Computed values

When AgBiOCl$_2$ (P2$_1$/m) is calculated with r²SCAN+rVV10, the shear modulus is 22 GPa and the modulus of elasticity is 59 GPa.
When CaGeN (P4/nmm) is calculated with r²SCAN, the shear modulus is 57 GPa and the modulus of elasticity is 141 GPa.
When bismuth telluride (P6$_3$/mmc) (no spin) is calculated with r²SCAN+rVV10, the shear modulus is 13 GPa and the modulus of elasticity is 34 GPa. Experimentally, Bi2Te3 (R-3m) has a shear modulus of 18 GPa (polycrystal, 300 K, resonant ultrasound) and a Young's modulus of 32.4 GPa (single crystal, bulk, nanoindentation).
When RhIrZn2 (R-3m) is calculated with r²SCAN, the shear modulus is 88 GPa and the modulus of elasticity is 233 GPa.
When VCo$_6$Be$_{16}$ (Fd$\bar{3}$m) is calculated with r²SCAN, the shear modulus is 68 GPa and the modulus of elasticity is 175 GPa.
We ran PBE on Na3SbS4 (I-42m) and found that its shear modulus is 6 GPa and its modulus of elasticity is 18 GPa.
We ran r²SCAN on Ba$_2$ZnTeO$_6$ (Fm$\bar{3}$m) and found that its shear modulus is 60 GPa and its modulus of elasticity is 156 GPa.
We ran r²SCAN on GdCoGa$_5$ (P4/mmm) and found that its shear modulus is 61.9 GPa and its modulus of elasticity is 153 GPa.